Simulation summary

zabuyelite (lithium carbonate) in C2/c / vdW-DF2 / volume: 10.1 Å³ per atom; vs measured: volume = 9.74 Å³/atom (diffraction)
C14 ZrAl2 in P63/mmc / SCAN / volume: 17.6 Å³ per atom
Li2EuGeS4 in I-42m / RPBE / lattice constant a: 6.616 Å / lattice constant c: 7.990 Å; vs measured: a = 6.545, c = 7.696 Å
potassium cyanide in Pmmn / optB86b-vdW / volume: 22.1 Å³ per atom
Pb4V2O4(Se2O5)(SeO3)4 in Fdd2 / HSE06 / formation energy: -1.24 eV per atom
zinc-blende ZnS in F-43m / BLYP / isotropic shear modulus: 32.7 GPa / isotropic Young's modulus: 83.1 GPa / isotropic Poisson's ratio: 0.271 / elastic constant C11: 88.2 GPa / elastic constant C12: 46.6 GPa / elastic constant C13: 46.6 GPa; vs measured: shear modulus = 31.5 GPa (295 K, Voigt-Reuss-Hill average of measured elastic constants), Young's modulus = 74.5 GPa (Cleartran grade), Poisson's ratio = 0.29 (sphalerite, CVD material), C11 = 102 GPa (sphalerite, single crystal, 298 K), C12 = 65.34 GPa (cubic, single crystal, 298 K)
celestine (strontium sulfate) in Pnma / BLYP (remark: of the electrons alone, at long wavelengths) / refractive index: 1.64 / birefringence: 0.00945; vs measured: refractive index = 1.63 (celestite, at 589 nm), size of the birefringence = 0.009 (celestine, at 589 nm, gamma minus alpha)
tetragonal WSi2 in I4/mmm / r²SCAN / formation energy: -0.31 eV per atom; vs measured: formation enthalpy = -92.9 kJ/mol (tetragonal)
zinc-blende cadmium telluride in F-43m / r2SCAN0 / computed band gap: 2.44 eV; vs measured: band gap = 1.4 eV (p-type electrode)
helvine (Be3Mn4Si3O12S) / r2SCAN+D3 (remark: D3 may have made this false; in its own antiferromagnetic order) / magnetic moment: 0.00 μB per atom
La3S4 in I-43d / rVV10 / elastic constant C33: 112 GPa / elastic constant C44: 27.6 GPa / elastic constant C66: 27.6 GPa
rutile-type iridium oxide / rev-vdW-DF2 / spin moment of Ir: 0.00 μB
NaCl-type rubidium bromide, structure relaxed with r2SCAN+rVV10 / an optimally tuned hybrid with spin-orbit coupling / computed least direct gap: 7.69 eV; vs measured: band gap = 7.4 eV (rocksalt)
rock-salt sodium bromide in Fm-3m / B3LYP / volume: 27.7 Å³ per atom; vs measured: volume = 26.64 Å³/atom (diffraction)
NaCl-type lithium hydride, r²SCAN-relaxed geometry / QSGW / computed band gap: 6.39 eV
ZrGeO4 in I41/a / r²SCAN / bulk modulus: 228 GPa; vs measured: bulk modulus = 238 GPa